Simulation summary

## ZnCd2MgTe4 (I-4)
r²SCANh results
calculated smallest valence-to-conduction band separation at the same k-point: 2.23 eV
mass density: 5.17 g cm⁻³
decomposition energy (negative if stable): 7 meV per atom

## Hf6GaN3 (P21/m)
HSE results
calculated Eg: 0.00 eV

## PdSc (Pm-3m)
r²SCAN+rVV10 results
volume per atom: 17.7 Å³/atom
experimental value: volume = 17.69 Å³/atom (diffraction)

## titanium(III) nitride
r²SCANh results
enthalpy of formation: -1.96 eV/atom
experimental value: formation enthalpy = -334 kJ/mol

## BaTl8 (I4/mmm)
r²SCAN+rVV10 results
volume per atom: 31.3 Å³/atom

## Pd5DyGe (P4/mmm)
r²SCAN results
shear modulus G: 58 GPa
E-modulus: 155 GPa

## Aurivillius-phase strontium bismuth tantalum oxide (Cmc21)
r²SCAN results
enthalpy of formation: -2.60 eV/atom

## Rh4ZnAl3 (Pmmm)
r²SCAN results
net magnetic moment μ: 0.00 μ_B/atom

## NbCaN2 (R-3m)
r²SCAN results
volume per atom: 12.1 Å³/atom

## Ni4Nb (Imma)
r²SCAN results
compression modulus: 227 GPa

## GdIr3B2 (P6/mmm)
r²SCAN results
enthalpy of formation: -0.73 eV/atom

## Sc5Si3 (P63/mcm)
r²SCAN results
shear modulus G: 76 GPa
E-modulus: 180 GPa